Computed values

PBEsol+D3 run on S [P3221] finished: volume = 21.6 Å^3/atom; vs lab value: S (Fddd): volume = 25.32 Å³/atom (diffraction)
AM05 run on AlScSb2 [P3m1], at 4 GPa finished: volume = 30.0 Å^3/atom
r2SCAN run on Mn2Co2N [Cmmm], +1.5% uniaxial strain along [100] finished: computed energy band gap = 0.00 eV
PBE run on WSSe, isolated sheet finished: average two-dimensional elastic modulus E2D = 128.9 N/m
MACE-MPA-0 (machine-learned potential) run on cubic WO3 finished: K0 = 208 GPa; vs lab value: WO3 (P21/c): bulk modulus = 27 GPa
PET-MAD-S 1.6 (machine-learned potential) run on AsGaS2Te [Imm2] (remark: doubtful: it relaxed to a cell whose proportions differ from the given one's by over 8%; without LO-TO splitting) finished: maximum zone-center phonon frequency (no LO-TO splitting) = 346 cm^-1
PBEsol run on GeS, isolated sheet, +1.2% biaxial strain in its plane finished: computed energy band gap = 1.44 eV
PBEsol run on RuCo2Ni2Si10 [R3m], at 1.5 GPa finished: density of electronic states g(E) within roughly 0.4 eV on either side of the Fermi level = 0.282 states/eV per atom